Calculated properties

Calculations on CdMgZr (space group P4/nmm, no. 129) with DFT-PBEsol yield a K_0 of 67 GPa.
Calculations on Sr2CuP2O8 (space group C2/m) with optB88-vdW (remark: doubtful) yield an average volume per atom of 14.4 Å^3/atom.
Calculations on As₂O₆U (space group P3̄m1, no. 164) with DFT-r2SCAN yield a ρ of 7.526 g/cc, an average nearest-neighbour interatomic distance of 2.000 Å, an a of 3.800 Å, a cell parameter along the c axis of 8.539 Å and an average of the 7 shortest interatomic distances from the As site of 2.271 Å.
With DFT-PBEsol, we obtain for tetragonal P₂Zn₃ (+1.2% uniaxial strain along [001]) an average volume per atom of 18.0 Å^3/atom. As measured, unstrained P2Zn3 (P42/nmc) has a volume of 18.59 Å³/atom (diffraction).